In2AlP2As (#156) by GGA-PBEsol => density 4.450 g/cm³, mean distance to the nearest neighbour 2.465 Å, lattice constant a 4.109 Å, lattice constant c 10.04 Å, mean distance from the In site to its 4 nearest neighbours 2.543 Å
Al3S2 (#155) by GGA-PBEsol => density 2.005 g/cm³, mean distance to the nearest neighbour 2.367 Å, lattice constant a 7.452 Å, lattice constant c 7.495 Å, mean distance from the Al site to its 8 nearest neighbours 3.085 Å
TiAgCu2 (I-4m2) by GGA-PBEsol => density 8.461 g/cm³, mean distance to the nearest neighbour 2.666 Å, lattice constant a 3.917 Å, lattice constant c 7.237 Å, mean distance from the Cu site to its 12 nearest neighbours 2.701 Å
Ti2RuAl (#123) by GGA-PBEsol => density 6.237 g/cm³, mean distance to the nearest neighbour 2.660 Å, lattice constant a 3.114 Å, lattice constant c 6.145 Å, mean distance from the Al site to its 8 nearest neighbours 2.738 Å
zinc-blende beryllium telluride by GGA-PBEsol => density 5.153 g/cm³, mean distance to the nearest neighbour 2.427 Å, lattice constant a 5.605 Å, mean distance from the Te site to its 4 nearest neighbours 2.427 Å; vs experimental value: density 5.09 g/cm³, a = 5.626 Å (sphalerite, 298 K)
rock-salt scandium nitride, uniaxial strain ε = +0.8% along [110] by GGA-PBEsol => density 4.375 g/cm³, mean distance to the nearest neighbour 2.229 Å, shortest distance from N to its first shell of neighbours 2.229 Å, longest distance from N to its first shell of neighbours 2.241 Å, mean transverse strain -0.148 %; vs experimental value: unstrained ScN (B1, Fm-3m): density 4.21 g/cm³
NiCuAl2 (P-6m2) by GGA-PBEsol => density 5.742 g/cm³, mean distance to the nearest neighbour 2.478 Å, lattice constant a 2.749 Å, lattice constant c 7.784 Å, mean distance from the Ni site to its 12 nearest neighbours 2.597 Å
ilmenite magnesium metastannate by GGA-PBEsol => density 5.592 g/cm³, mean distance to the nearest neighbour 2.045 Å, lattice constant a 5.279 Å, lattice constant c 14.10 Å, mean distance from the Sn site to its 6 nearest neighbours 2.090 Å; vs experimental value: a = 5.25, c = 14.09 Å (ilmenite, X-ray diffraction)
CaRh2P2 (#139) by GGA-PBEsol => density 6.686 g/cm³, mean distance to the nearest neighbour 2.450 Å, lattice constant a 3.982 Å, lattice constant c 9.645 Å, mean distance from the Ca site to its 20 nearest neighbours 3.231 Å; vs experimental value: a = 4.018, c = 9.655 Å (ThCr2Si2-type collapsed tetragonal, single crystal, X-ray diffraction)
Nb3CN (#160) by GGA-PBEsol => density 8.115 g/cm³, mean distance to the nearest neighbour 2.169 Å, lattice constant a 3.097 Å, lattice constant c 22.52 Å, mean distance from the Nb site to its first shell of neighbours 2.187 Å
Sc4Bi3Sb (#221) by GGA-PBEsol => density 7.470 g/cm³, mean distance to the nearest neighbour 2.955 Å, lattice constant a 5.910 Å, mean distance from Sb to its 6 nearest neighbours 2.955 Å, mean distance from Bi to its 6 nearest neighbours 2.955 Å
Mg3ZnO4 (#221), -3% (001) biaxial strain by GGA-PBEsol => density 4.604 g/cm³, mean distance to the nearest neighbour 2.051 Å, shortest distance from O to its first shell of neighbours 2.051 Å, longest distance from O to its first shell of neighbours 2.167 Å, strain normal to the (001) plane 2.478 %
MgZnSSe (#156) by GGA-PBEsol => density 3.708 g/cm³, mean distance to the nearest neighbour 2.419 Å, lattice constant a 3.973 Å, lattice constant c 6.577 Å, mean distance from the Mg site to its 4 nearest neighbours 2.489 Å
CsKCl2 (P4/mmm) by GGA-PBEsol => density 2.746 g/cm³, mean distance to the nearest neighbour 3.323 Å, mean distance from K to its 6 nearest neighbours 3.324 Å, mean distance from Cs to its 6 nearest neighbours 3.324 Å
NaLiN2O6 (R-3) by GGA-PBEsol => density 2.367 g/cm³, mean distance to the nearest neighbour 1.461 Å, lattice constant a 4.878 Å, lattice constant c 15.73 Å, mean distance from Na to its 6 nearest neighbours 2.398 Å, mean distance from Li to its 6 nearest neighbours 2.124 Å
GaAl3As4 (R3m) by GGA-PBEsol => density 4.085 g/cm³, mean distance to the nearest neighbour 2.457 Å, lattice constant a 4.016 Å, lattice constant c 39.32 Å, mean distance from the Ga site to its 4 nearest neighbours 2.458 Å
rubidium superoxide (#139) by GGA-PBEsol => density 3.455 g/cm³, lattice constant a 4.072 Å, mean distance from the Rb site to its 10 nearest neighbours 2.912 Å; vs experimental value: a = 4.215, c = 7.004 Å (293 K, X-ray powder diffraction); RbO2 (tetragonal, I4/mmm): density 3 g/cm³ (298 K)
fluorite-type tin dioxide (#225) by GGA-PBEsol => density 7.613 g/cm³, mean distance to the nearest neighbour 2.202 Å, lattice constant a 5.085 Å, shortest distance from Sn to another atom 2.202 Å; vs experimental value: SnO2 (cassiterite, P42/mnm): density 7.02 g/cm³ (mean value for mineral)
CaSnF6 (#225) by r2SCAN meta-GGA => density 3.008 g/cm³, mean distance to the nearest neighbour 2.009 Å, lattice constant a 8.445 Å, mean distance from the Sn site to its 6 nearest neighbours 1.974 Å
Cu3AgI4 (P-43m) by GGA-PBEsol => density 5.989 g/cm³, mean distance to the nearest neighbour 2.609 Å, lattice constant a 6.069 Å, mean distance from Cu to its 4 nearest neighbours 2.588 Å, mean distance from Ag to its 4 nearest neighbours 2.756 Å
Mg2Si (Fm-3m), +1% biaxial strain in the (110) plane by r2SCAN meta-GGA => density 1.978 g/cm³, mean distance to the nearest neighbour 2.744 Å, shortest distance from Mg to its first shell of neighbours 2.744 Å, longest distance from Mg to its first shell of neighbours 2.766 Å, strain normal to the (110) plane -0.382 %; vs experimental value: unstrained Mg2Si (Fm-3m): density 1.95 g/cm³
B2 ScRu (#221), -0.5% (001) biaxial strain by GGA-PBEsol => density 7.680 g/cm³, mean distance to the nearest neighbour 2.737 Å, shortest distance from Sc to its first shell of neighbours 2.737 Å, longest distance from Sc to its first shell of neighbours 2.737 Å, strain normal to the (001) plane 0.423 %; vs experimental value: unstrained ScRu (B2, Pm-3m): density 7.4 g/cm³
lithium arsenide (#194) by r2SCAN meta-GGA => density 2.508 g/cm³, mean distance to the nearest neighbour 2.535 Å, lattice constant a 4.342 Å, lattice constant c 7.766 Å, mean distance from the As site to its 11 nearest neighbours 2.692 Å; vs experimental value: density 2.42 g/cm³ (hexagonal, calculated density), a = 4.39, c = 7.81 Å (Na3As type)
rock-salt CaSe (Fm-3m) by GGA-PBEsol => density 3.914 g/cm³, mean distance to the nearest neighbour 2.934 Å, lattice constant a 5.868 Å, mean distance from the Se site to its 6 nearest neighbours 2.934 Å; vs experimental value: density 3.77 g/cm³ (B1), a = 5.924 Å (rock salt)